DFT results

ZrBr (space group R-3m) | r2SCAN meta-GGA (remark: doubtful) | electronic density of states near the Fermi level (within about 0.2 eV): 0.170 states/eV per atom
Hf3ZrS8 (space group P-3m1) | DFT-LDA | electron effective mass m*: 0.52 m_0
zircon-type BTaO4(110) slab, d_slab = 13.2 Å | HSE06@PBE | computed bandgap: 5.34 eV
Ge2SSe (space group P21/m), sheet, 3 layers thick | rev-vdW-DF2 | cleavage energy Ecl: 0.51 J m⁻²
SrCa2F6(100) slab (space group I4/mmm), d_slab = 3.9 Å | DFT (PBEsol) | surface energy σ: 0.52 J m⁻²
InLiO (space group P4/mmm), N_{O}, site fraction 1/8 | DFT (PBE) | substitutional energy: 4.35 eV
CdSiN2 (space group R3m) | MACE-MPA-0 (machine-learned potential) | atomic volume: 12.6 A^3/atom
epsilon-TiO | DFT (PBEsol) | lattice constant a: 4.956 Å | lattice parameter c: 2.838 Å; vs measured: a = 4.994, c = 2.877 Å (single crystal, X-ray diffraction)
hcp Co(0001) slab (space group P63/mmc), d_slab = 11.9 Å | DFT (PBE) | electronic density of states near the Fermi level (within about 0.2 eV): 0.821 states/eV per atom | spin polarization near EF: -62.31 % | largest single-site spin moment (m_max): 1.748 Bohr magnetons
Zn2SSe (space group Cm), neutral V_{Zn} (site 1 of 6), periodic cell with 36 atoms | DFT (PBEsol) (remark: doubtful) | total magnetization of the cell: 0.139 Bohr magnetons | largest single-site spin moment (m_max): 0.022 Bohr magnetons
GaAl3O6 (space group Cm), neutral V_{O} (site 2 of 6), relative to the pure elements, supercell of 30 atoms | SevenNet-0 (machine-learned potential) | formation energy E_f: 5.97 eV
LiPt6Pd (space group P4/mmm), neutral B_{i}, periodic cell with 32 atoms | RPBE | electronic density of states near the Fermi level (within about 0.4 eV): 0.976 states/eV per atom
ScBi2FeO6 (space group R3) | DFT (PBE) | largest single-site spin moment (m_max): 3.951 Bohr magnetons
cubic AlN(110) slab (space group F-43m), d_slab = 10.9 Å | DFT (PBE) | ionization energy: 5.56 eV; vs measured: AlN (P63mc): ionisation energy 9.5 eV (air-exposed epitaxial film, unchanged after sputter and anneal, synchrotron ARUPS)
P-AuBr, sheet, 3 layers thick | PBE+D3 | conduction band minimum below the vacuum level: 3.28 eV
AsSbSeTe2 (space group R3m), sheet, 3 layers thick | PW91 | computed minimum direct band gap: 0.512 eV